Computed values

Compound & Space group & Case & Theory & Remark & Result & experimental value \\
\hline
cubanite (Fe2CuS3) & Pnma, orthorhombic & - & r2SCAN meta-GGA & - & modulus of elasticity in shear (isotropic) 25.4 GPa; orientation-averaged Young's modulus 67.9 GPa; isotropic Poisson's ratio 0.338; elastic stiffness c11 113 GPa; elastic stiffness c12 46.0 GPa; elastic stiffness c13 48.3 GPa & - \\
orthorhombic silicon diselenide & Ibam, orthorhombic & - & optB88-vdW & - & lattice constant a 5.960 Å; unit cell dimension b 9.606 Å; lattice parameter c 5.931 Å & a = 5.998 Å (structure determination, on the paper's own axes) \\
dicobalt silicide (Co2Si) & Pnma, orthorhombic & - & r2SCAN meta-GGA & - & lattice constant a 4.853 Å; unit cell dimension b 3.705 Å; lattice parameter c 6.966 Å & a = 4.906, b = 3.729, c = 7.09 Å (powder, Guinier X-ray diffraction, on the paper's own axes) \\
α-strontium phosphate & R-3m, rhombohedral & - & revPBE+D3 & - & formation energy -2.92 eV atom⁻¹ & formation enthalpy = -987.3 kcal/mol (298 K) \\
orthorhombic silver chromate & - & - & r2SCAN+D3 & D3 may have made this false & lattice constant a 9.969 Å; unit cell dimension b 6.919 Å; lattice parameter c 5.452 Å & a = 10.063, b = 7.029, c = 5.54 Å (diffraction, on the paper's own axes) \\
BaKB5O9 & P2_1/c, monoclinic & - & DFT (PBE) & - & formation energy -2.55 eV atom⁻¹ & - \\
ZB indium phosphide & - & - & r2SCAN0 & - & cell volume per atom 25.3 A^3/atom & volume = 25.41 Å³/atom (diffraction) \\
In2Ag2GeSe6 & Cc, monoclinic & on the r2SCAN+rVV10 structure & an optimally tuned hybrid with spin-orbit coupling & - & computed VBM–CBM gap 1.68 eV & band gap = 1.55 eV (300 K, optical absorption edge) \\